Calculated properties

Formula	Space group	System	Functional	Remark	Result	experiment
Ba3As2S8	P-3m1, no. 164	(0001)-plane biaxial strain: +1.5%, cell clamped out of plane	PBEsol	-	median energy of the optical transitions 5.627 eV; energy relative to the unstrained cell 2.757 meV/atom; mean in-plane stress, positive in tension 1.182 GPa	-
Fe4VSc3	R-3m, no. 166	-	PBEsol	-	density of states within about 0.2 eV of the Fermi level 0.882 states/eV per atom; spin polarisation near the Fermi level -45.54 %; largest spin moment on one atom 0.452 μB	-
PdFe	Pm-3m, no. 221	-	vdW-DF-cx	not the ground state	volume 13.6 Å³/atom	-
GeMn3NiO7	P6_3, no. 173	-	PBE+U	-	largest spin moment on one atom 4.290 μB	-
Al3LaMg4	P4/mmm, no. 123	-2% (100) biaxial strain	PBEsol	-	volume 23.1 Å³/atom	-
CoPt3Ni4	Imm2	-	LDA	-	magnetic moment 0.65 μB/atom	-
Be2Ge2P3As	C2	-	r²SCAN	-	electron effective mass 0.35 m_e	-
MnVSe3	P21/m	-	HSE06	-	calculated band gap 0.00 eV	-
Al4Co4NbTaTi2	Cm, no. 8	+1.5% (001) biaxial strain	optB88-vdW	-	density of states within about 0.4 eV of the Fermi level 0.761 states/eV per atom	-
Ni2TiSi6	Immm, no. 71	-	PBEsol	-	formation energy -0.36 eV/atom	-
W3MoO12	I4mm	-2% biaxial strain in the (110) plane	HSE06	-	calculated smallest direct gap 1.470 eV; energy relative to the unstrained cell 8.695 meV/atom; mean in-plane stress, positive in tension -4.926 GPa	-
ZnSnSe2	P3m1, no. 156	under 4 GPa	vdW-DF2	-	volume 27.9 Å³/atom	-
GaAgSO	C2, no. 5	-	B1WC	doubtful: a label or description may not fit the structure that was computed	median energy of the optical transitions 7.089 eV	-
C6F6	P2_1/c, no. 14	-	r²SCAN+D3(BJ)	-	shear modulus (Hill average) 4.40 GPa; Young's modulus (Hill average) 11.51 GPa; Poisson's ratio (Hill average) 0.309	-
Sr2HfNiO6	P4/mmm	-0.75% biaxial strain in the (110) plane	PBEsol	-	magnetic moment 0.00 μB/atom	-
6R-TaSe2	-	under 1.5 GPa	rVV10	-	volume 22.1 Å³/atom	TaSe2 (P63/mmc) at ambient pressure: volume = 21.75 Å³/atom (diffraction)